Simulation summary

Formula  Symmetry  System  Method  Remark  Highest zone-center phonon frequency [cm⁻¹]  expt.
BeO  F-43m  +1.5% biaxial strain in the (001) plane  DFT-r2SCAN  without LO-TO splitting  683  unstrained BeO (bromellite, P63mc): highest zone-centre phonon 1097 cm⁻¹ (Raman)
Ag2GaBSSe3  P1, No. 1  +1% (001) biaxial strain  DFT-r2SCAN  without LO-TO splitting  594  -
ScZr4TiSi4  P4/m, No. 83  -  PET-OMat-S (machine-learned potential)  without LO-TO splitting  401  -
Ti2CN4  P-3m1, No. 164  -  PET-MAD-S 1.6 (machine-learned potential)  without LO-TO splitting  2036  -
Sc2SbBi  P6_3/mmc, No. 194  ε_biax = +1.5% in the (0001) plane, all other strains zero  DFT-PBEsol  without LO-TO splitting  238  -
NbSnS2Se2  P-3m1, No. 164  -  r2SCAN+D3(BJ)  without LO-TO splitting  367  -
Pd7Hg  Fm-3m, No. 225  -  DFT-r2SCAN  without LO-TO splitting  211  -
PtTe  R-3m, No. 166  uniaxial [1-100] strain of +1.2%  r2SCAN+D3(BJ)  without LO-TO splitting  179  PtTe (R-3m): highest zone-centre phonon 185.1 cm⁻¹ (film, Raman)
Pb4HgSe3Te2  R3m, No. 160  -  GFN1-xTB (tight binding)  without LO-TO splitting  194  -
KHBr2  I4/mcm, No. 140  -  DFT-r2SCAN  without LO-TO splitting  865  -
CsScS2  P6_3/mmc, No. 194  uniaxial [1-100] strain of -3%  DFT-HSE06  without LO-TO splitting  379  -
alpha-ThSi2-type LaGe2  I41/amd  +0.5% uniaxial strain along [001]  DFT-r2SCAN  without LO-TO splitting  201  -
Zn2Hg2SeS3  P1, No. 1  -  SevenNet-0 (machine-learned potential)  without LO-TO splitting  304  -
Ti3AlN2  P6_3/mmc, No. 194  -  DFT-PBEsol  without LO-TO splitting  587  -
Au8Sn  I4/mmm, No. 139  -  DFT-PBEsol  without LO-TO splitting  131  -
TaMo6  R-3m  +1% biaxial strain in the (0001) plane  MACE-MPA-0 (machine-learned potential)  without LO-TO splitting  224  -
Pb6SnS7  R-3m, No. 166  -  PET-MAD-S 1.6 (machine-learned potential)  without LO-TO splitting  243  -
BaFe2C2  I4/mmm  -  DFT-PBEsol  without LO-TO splitting  628  -
Ni2CuAl5  Pm, No. 6  -  MACE-MPA-0 (machine-learned potential)  without LO-TO splitting  429  -
KSnFI2  P2_1/m, No. 11  ε_biax = +3% in the (001) plane, all other strains zero  rVV10  without LO-TO splitting  372  -
LaPdIrGe2  I-4m2  -  DFT-PBEsol  without LO-TO splitting  220  -
Ti6InSn  P-6m2, No. 187  -  HISS  without LO-TO splitting  296  -
Sb4O2S2TeSe  Cm, No. 8  uniaxial [010] strain of -2%  PET-OMat-S+D3(BJ) (machine-learned potential)  without LO-TO splitting  592  -
potassium bismuth double tungstate (KBiW2O8)  I-4, No. 82  -  DFT-r2SCAN  without LO-TO splitting  926  -